RuAgCu2 (space group P2/m, No. 10), (001) biaxial strain, ε = +1.2%; OFR2; calculated band gap 0.00 eV
Mg2Ge (space group Pnma), +1.6% biaxial strain in the (001) plane, other dimensions held; LDA; calculated band gap 0.00 eV [experiment: unstrained Mg2Ge (Fm-3m): band gap 0.74 eV (extrapolated to 0 K)]
K3VTe4 (space group I-43m, No. 217); HSE06; calculated band gap 1.37 eV
C18H4Cl4As4S4 (space group P-1, No. 2); r2SCAN+D4; calculated band gap 0.93 eV